{"formula": "IrTe2", "case": "(100) surface slab, around 10 angstroms thick, outermost tellurium swapped out for selenium", "xc": "WC", "work function Φ [eV]": 5.17}
{"formula": "Nb2WVO8", "sg": "Cmm2", "xc": "DFT-PBEsol", "remark": "not the ground state", "mean atomic volume [Å³/atom]": 11.1}
{"formula": "BiSb3Se6", "sg": "Cm", "case": "2D sheet, 1-layer slab", "xc": "DFT (LDA)", "remark": "doubtful: it includes the strain energy of another functional's geometry", "formation energy [eV per atom]": -0.22}
{"formula": "CdZn4S5", "sg": "Cm", "xc": "vdW-DF-cx", "calculated maximum bandgap in the neighbourhood of the Fermi energy [eV]": 1.591, "calculated highest occupied to lowest unoccupied eigenvalue gap [eV]": 1.591, "measured": "CdZn4S5 (alloy, F-43m): band gap = 3.25 eV (film, 190 nm, optical absorption)"}
{"formula": "Fe3NiS4", "case": "2D sheet", "xc": "DFT (LDA)", "remark": "doubtful: it includes the strain energy of another functional's geometry", "mixing energy relative to isostructural FeS and NiS sheets [meV per atom]": -34.76}
{"formula": "KNaGe7", "sg": "P3m1", "xc": "DFT (r2SCAN)", "remark": "doubtful", "density of electronic states g(E) within roughly 0.2 eV on either side of the Fermi level [states/eV per atom]": 0.270}
{"formula": "Pb2SSe", "sg": "P4/mmm", "case": "(110)-oriented surface, thickness t = 11.9 Å", "xc": "PET-OMat-S (machine-learned potential)", "E_surf [J m-2]": 0.12}
{"formula": "SbAs", "sg": "R3m", "xc": "DFT (LDA)", "ρ [g/cm^3]": 6.626, "average distance from each atom to its closest neighbor [angstrom]": 2.726, "average distance from Sb to its 6 nearest neighbors [angstrom]": 2.924, "average distance from As to its 6 nearest neighbors [angstrom]": 2.924, "measured": "SbAs (allemontite, R-3m): density = 6 g/cm³"}
{"formula": "Ru3MnO8", "sg": "C2/m", "case": "H_i⁰ defect, 24-atom host supercell", "xc": "DFT-PBE", "largest host-atom relaxation distance [angstrom]": 0.274}
{"formula": "HfZr2Se6", "sg": "P-1", "case": "Bi substituting for Hf, 1 in 4", "xc": "rev-vdW-DF2", "remark": "doubtful: it includes the strain energy of another functional's geometry", "ΔE_sub [eV]": 3.75}
{"formula": "HfTiGe2Si2", "sg": "C2", "case": "(100)-oriented surface, thickness t = 4.4 Å", "xc": "DFT-PBE", "remark": "doubtful", "density of electronic states g(E) within roughly 0.2 eV on either side of the Fermi level [states/eV per atom]": 0.357}
{"formula": "PaBr4", "sg": "I41/amd", "case": "(101) surface, 5.9 Å film", "xc": "DFT (r2SCAN)", "maximum spin magnetic moment on a single atom [Bohr magnetons]": 0.924}
{"formula": "In4SbP3", "sg": "P-43m", "xc": "PET-OMAD-S (machine-learned potential)", "formation energy [eV per atom]": -0.13}
{"formula": "rock salt InN", "sg": "Fm-3m", "case": "(110)-oriented surface, thickness t = 9.8 Å", "xc": "revPBE+D3(BJ)", "density of electronic states g(E) within roughly 0.2 eV on either side of the Fermi level [states/eV per atom]": 0.140}
{"formula": "MgCdZn4O6", "sg": "Cm", "case": "V_Zn⁰ defect (site 3 of 4), 36-atom supercell, referenced to the pure elements", "xc": "DFT-PBE", "E_form [eV]": 5.39}
{"formula": "Sb4SeTe5", "sg": "P-1", "xc": "DFT-PBEsol", "calculated highest occupied to lowest unoccupied eigenvalue gap [eV]": 0.107}
{"formula": "Hf3ZrGe4Si4", "sg": "C222", "xc": "DFT-PBEsol", "density of electronic states g(E) within roughly 0.4 eV on either side of the Fermi level [states/eV per atom]": 0.319, "mixing enthalpy with respect to F222 ZrGeSi and F222 HfGeSi [meV per atom]": -0.439}
{"formula": "GeSnSSe", "sg": "R3m", "case": "(11-20)-oriented surface, thickness t = 4.0 Å", "xc": "DFT-PBEsol", "E_surf [J m-2]": 0.22}
{"formula": "Sb2S3", "sg": "R-3m", "case": "2D sheet, layer count 2", "xc": "r²SCAN+rVV10", "electron affinity (EA) [eV]": 5.09}
{"formula": "Li5Cl3Br2", "sg": "R-3m", "case": "(11-20) surface, 5.4 Å film", "xc": "PET-MAD-S 1.6+D3(BJ) (machine-learned potential)", "E_surf [J m-2]": 0.50}
{"formula": "CsCl-type CsBr", "xc": "PET-OMat-S (machine-learned potential)", "mean atomic volume [Å³/atom]": 42.4}
{"formula": "tetragonal YBa2Cu3O6", "sg": "P4/mmm", "case": "(101)-oriented surface, thickness t = 11.1 Å", "xc": "DFT-PBE", "E_surf [J m-2]": 0.81}
{"formula": "CuPt-ordered InGaAs2", "case": "(11-20)-oriented surface, thickness t = 4.2 Å", "xc": "PET-OMAD-S (machine-learned potential)", "E_surf [J m-2]": 0.47}
{"formula": "CsSnICl2", "sg": "P4/mmm", "xc": "revTPSS", "hole conductivity effective mass (directional harmonic mean) [m_e]": 0.070}
{"formula": "RuIr", "sg": "R-3m", "case": "Pt substituting for Ru, 1 in 16", "xc": "DFT-PBEsol", "density of electronic states g(E) within roughly 0.4 eV on either side of the Fermi level [states/eV per atom]": 0.920}
{"formula": "HgCdSTe", "sg": "P3m1", "case": "(11-20)-oriented surface, thickness t = 6.6 Å", "xc": "hybrid DFT (HSE06)", "IP [eV]": 6.09}
{"formula": "tetragonal BiOBr", "sg": "P4/nmm", "case": "V_Br⁰ defect, 24-atom host supercell", "xc": "r²SCAN+D3(BJ)", "avg. 1NN radial relaxation around the defect (+ outward, − inward) [angstrom]": -0.009, "largest host-atom relaxation distance [angstrom]": 0.052}
{"formula": "Nb2O5", "sg": "Pmmn", "case": "(010)-oriented surface, thickness t = 19.3 Å", "xc": "DFT (LDA)", "remark": "doubtful: it includes the strain energy of another functional's geometry", "E_surf [J m-2]": 0.99}
{"formula": "In2AlP3", "sg": "P-3m1", "case": "(10-10)-oriented surface, thickness t = 9.9 Å", "xc": "DFT-PBE", "average distance from each atom to its closest neighbor [angstrom]": 2.523, "slab thickness between the outermost nuclei [angstrom]": 9.554, "min. internuclear distance [angstrom]": 2.333}
{"formula": "Janus SnSSe", "sg": "P3m1", "case": "2D sheet, layer count 4", "xc": "r²SCAN+D3(BJ)", "remark": "doubtful", "electron affinity (EA) [eV]": 5.91}
{"formula": "In5AlAs6", "sg": "P3m1", "case": "Pb substituting for In (site 1 of 5), 1 in 15", "xc": "DFT (LDA)", "lattice constant a [angstrom]": 4.224, "c-axis lattice parameter [angstrom]": 20.73, "avg. dopant–NN distance (4 neighbors) [angstrom]": 2.724, "atomic volume change ΔΩ/Ω_0 [%]": 1.230}
{"formula": "W2Mo", "sg": "Fmmm", "case": "(001) surface, 6.7 Å film", "xc": "PW91+SOC", "density of electronic states g(E) within roughly 0.2 eV on either side of the Fermi level [states/eV per atom]": 0.930}